- cubic strontium stannate in No. 221: WC K_0 156 GPa
- orthorhombic intermetallic Re3Co5 in No. 25, -2.4% isotropic strain within the (010) plane: PBEsol volume 11.6 Å^3/atom
- orthorhombic gold indium antimonide (Au4In7Sb) in No. 38, pressure: 2 GPa: PET-OMAD-S (machine-learned potential) volume 22.9 Å^3/atom
- Sn4S5Se2Te in Cm, +1.5% biaxial strain in the (001) plane: PET-MAD-S 1.6 (machine-learned potential) energy relative to the unstrained structure 3.359 meV atom⁻¹, mean biaxial stress (tension positive) 1.351 GPa
- GaAlO3 in Cm: PBEsol (remark: doubtful) reciprocal of the direction-averaged inverse hole effective mass 4.445 m_e
- rhombohedral In5Ga2P4As3 in No. 160, +3% isotropic strain within the (11-20) plane: PBE unit-cell edge length c 74.37 Å, density ρ 4.617 g/cc, average nearest-neighbor distance 2.577 Å, shortest bond length from Ga to its first coordination sphere 2.519 Å, longest Ga–X distance (X = first-shell neighbor) 2.604 Å, ε_⊥ (normal to the (11-20) plane) -1.741 %
- monoclinic Ge4Bi3SbTe10 in No. 6: PBEsol volume 31.3 Å^3/atom
- rhombohedral intermetallic NiHgAl4 in No. 166: PBEsol calculated band-gap energy 0.00 eV
- monoclinic niobium vanadium oxide (NbVO5) in No. 8, +2.4% isotropic strain within the (010) plane: PBEsol calculated band-gap energy 1.88 eV
- rhombohedral B6N5As in No. 155: LDA reciprocal of the direction-averaged inverse hole effective mass 0.410 m_e
- rhombohedral lead iron hafnium oxide (PbFe2HfO6) in No. 146: SevenNet-l3i5 (machine-learned potential) volume 12.5 Å^3/atom
- 4H-silicon carbide in No. 186, +3% (0001) biaxial strain, out-of-plane dimension fixed: PBE average nearest-neighbor distance 1.914 Å, shortest bond length from C to its first coordination sphere 1.910 Å, longest C–X distance (X = first-shell neighbor) 1.942 Å
- hexagonal chromium niobium sulfide (CrNbS4) in No. 187: rVV10 (remark: doubtful) near-Fermi-level density of states (DOS, window half-width ≈ 0.2 eV) 0.496 states/eV per atom
- orthorhombic Tl6SiGeF14 in No. 65, pressure: 3 GPa: HSE06@PBE calculated band-gap energy 4.48 eV
- trigonal AgBiS2 (silver bismuth sulfide) in No. 156: rev-vdW-DF2 calculated direct band gap 1.555 eV
- tetragonal CeVO4 (cerium vanadate) in No. 141, -0.8% isotropic strain within the (100) plane: PBE volume 14.5 Å^3/atom [experiment: unstrained CeVO4 (I41/amd): volume 14.62 Å³/atom (diffraction)]